Z-phase TaCrN [#129]
functional: HISS
minimum optical phonon frequency ω_min at the Γ point (imaginary modes negative): 117.8 cm⁻¹

CoCuZnAl [Cmm2]
functional: PBEsol+DMFT
theoretical energy gap: 0.00 eV

CsHBrI [#6]
functional: r2SCAN meta-GGA
remark: doubtful
directionally averaged hole effective mass (harmonic mean): 0.944 m₀

Sr3Zn intermetallic [#123]
functional: HSE06 hybrid DFT
remark: doubtful: it includes the strain energy of another functional's geometry
E_f: -0.07 eV atom⁻¹

PuCl3 [P63/m]
functional: SOGGA
mean atomic volume: 23.3 Å³ per atom
expt.: volume 24.99 Å³/atom (diffraction)

Ta2VNi [P4/mmm]
functional: PBEsol+DMFT
theoretical energy gap: 0.00 eV

GeSiC3 [#166]
functional: rVV10
bulk modulus B: 189 GPa

BaCaLi2Zn2 intermetallic [#164]
functional: HSE06 hybrid DFT
bulk modulus B: 19 GPa

Ca3Ga2P4 [C2/c]
functional: MACE-MPA-0 (machine-learned potential)
E_f: -0.89 eV atom⁻¹

tin silicide SnSi5 [#119]
functional: r2SCAN meta-GGA
remark: without LO-TO splitting
highest-frequency Γ mode without LO–TO splitting: 482 cm⁻¹

scandium zirconium carbide ScZr3C [#221], in the unit cell of ScZr3O
functional: SOGGA11
remark: doubtful
density of electronic states g(E) within roughly 0.2 eV on either side of the Fermi level: 0.973 states/eV per atom

HfAgNiAl intermetallic [#186]
functional: DFT (PBEsol)
electrical resistivity at 300 K: 37.5 μΩ·cm

NiRhAl2 intermetallic [#225]
functional: rSCAN
density of electronic states g(E) within roughly 0.2 eV on either side of the Fermi level: 0.589 states/eV per atom
mean carrier speed at the Fermi energy: 5.061 10⁵ m/s

barium zirconium sulfide BaZrS3 [#65]
functional: r2SCAN+SOC
remark: doubtful
electron effective mass: 0.33 m₀

InGa6Sb5As2 [R3m]
functional: DFT (PBEsol)
E_f: -0.15 eV atom⁻¹

calcium gold silicide CaAu3Si [#107]
functional: PET-OMat-S (machine-learned potential)
elastic modulus C44: 14.45 GPa
νH: 0.432
longitudinal acoustic velocity (polycrystalline average): 3.056 km/s
transverse sound velocity vt of the polycrystalline aggregate: 1.059 km/s
Debye temperature from elastic constants: 130.4 K

WReSSe3 [#31]
functional: SevenNet-l3i5 (machine-learned potential)
remark: doubtful: it includes the strain energy of another functional's geometry
E_f: -0.43 eV atom⁻¹

Ga4Te3Se3 [P1], at 4 GPa
functional: HSE06 hybrid DFT
theoretical energy gap: 1.89 eV

Pd2InAl intermetallic [#123]
functional: N12
minimum optical phonon frequency ω_min at the Γ point (imaginary modes negative): 84.98 cm⁻¹

InFeB2O6 [#148], +2% axial strain along [11-20] at fixed cross-section
functional: TASK
remark: not the ground state
highest spin moment of any atom: 4.305 μB

Ca2AgInTe4 [I-42m]
functional: r2SCAN meta-GGA
density: 4.310 g cm⁻³
nearest-neighbor distance averaged over all atoms: 2.882 Å
a-axis length: 6.768 Å
unit-cell parameter c: 13.68 Å
Ca-site bond length averaged over the 4 nearest neighbours: 3.047 Å

CsRbGe2F6 [Pm], on the lattice of CsKGe2F6
functional: r2SCAN meta-GGA
theoretical energy gap: 3.98 eV

calcium titanium sulfide Ca6TiS8 [#225]
functional: r2SCAN meta-GGA
remark: doubtful
electron effective mass: 1.63 m₀

AlTe [R-3m], +1.5% biaxial strain in the (0001) plane
functional: GW (G₀W₀@PBEsol)
theoretical energy gap: 1.63 eV